Simulation summary

Q: What does PET-MAD-S 1.6 (machine-learned potential) give for B substituting for C in V4SnC2Se (space group P-6m2) (1 out of 8)?
A: The substitution energy is 0.3 eV.

Q: What does HSE give for beta-cristobalite silica (space group I-42d)?
A: The volume is 15 Å³/atom.
Measurements on SiO2 (P3221) find a volume of 12.54 Å³/atom (diffraction).

Q: What does WC give for CuGaOS (110) (space group P2_1/c) (8.9 Å thick) (remark: doubtful: it includes the strain energy of another functional's geometry)?
A: The surface energy is 0.4 J/m2.

Task: estimate the SCAN+rVV10 result for neutral Se on the Ni site (10-fold site) in a sheet of Ni5AlSe2 (32 atoms per supercell) (remark: doubtful).
Answer: work function 4.8 eV

Task: estimate the r²SCAN-L result for K3InBr4 (space group I4/mmm).
Answer: electron effective mass 0.44 m_e

Q: What does HSE give for Sn3Si2 (space group Cm)?
A: The density of states within about 0.4 eV of the Fermi level is 0.074 states/eV per atom.

Task: estimate the GGA-PBEsol result for a neutral Pt vacancy (site 2 of 3) in La2Pt4GeSi3 (space group P-4m2) (30-atom cell, from the pure elements).
Answer: formation energy 2.1 eV

Task: estimate the PBEsol+SOC result for Cl substituting for O (5-fold site) in Rb2Sb2Al2O7 (space group P-3m1) (1 out of 14).
Answer: net spin moment of the cell 1.001 μB, largest spin moment on one atom 0.279 μB and largest orbital moment on one atom, in size 0.014 μB

Task: estimate the GGA-PBEsol result for Mn substituting for Ti in Ti2PtCuAl2 (space group P-6m2) (1 out of 16).
Answer: density of states within about 0.4 eV of the Fermi level 0.768 states/eV per atom, spin polarisation near the Fermi level -1.23 %, net spin moment of the cell 1.638 μB and largest spin moment on one atom 2.643 μB

Q: What does HSEsol give for MnCo3Ga4 (110) (space group P4/mmm) (5.9 Å thick) (remark: doubtful)?
A: The work function is 4.5 eV.

Q: What does LDA+SOC give for Zr2PdGa (space group P4/mmm)?
A: The density of states within about 0.4 eV of the Fermi level is 0.781 states/eV per atom.

Task: estimate the GGA-PBEsol result for Bi substituting for Sb in Ti6InSb2 (space group P-62m) (Bi doping level: 25%).
Answer: density of states within about 0.4 eV of the Fermi level 0.820 states/eV per atom